Simulation summary

When monoclinic indium sulfide (In2S3) in Cc, monoclinic is calculated with HSE06@PBE, the calculated lowest direct band-gap energy E_dir is 2.519 eV. As measured, In2S3 (β, tetragonal, spinel type, I41/amd) has a smallest direct gap of 2.03 eV. We ran GLLB-SC on 3R-MoS2 (+0.75% shear deformation between [0001] and [11-20]) and found that its hole effective mass (harmonic mean over directions) is 0.704 m₀. When unstrained MoS2 (2H, P63/mmc) is measured, the hole mass is 0.8 m_e (in the basal plane, 20 K, ARPES). When trigonal WPtP2F2 in P3m1, trigonal (1.5 GPa) is calculated with rev-vdW-DF2, the a-axis lattice constant is 3.204 Å, the unit-cell parameter c is 10.73 Å, the ρ is 8.329 g/cm^3, the average nearest-neighbor distance is 2.327 Å and the mean bond length between the W site and its 6 nearest neighbours is 2.355 Å. When tetragonal K4OI2 in I4/mmm, tetragonal (under biaxial strain of +2% in the (100) plane, other dimensions fixed) is calculated with PBE, the average nearest-neighbor distance is 2.968 Å, the distance from iodine to the closest atom in its first coordination shell is 3.765 Å and the largest I–ligand distance in the first coordination shell is 3.828 Å.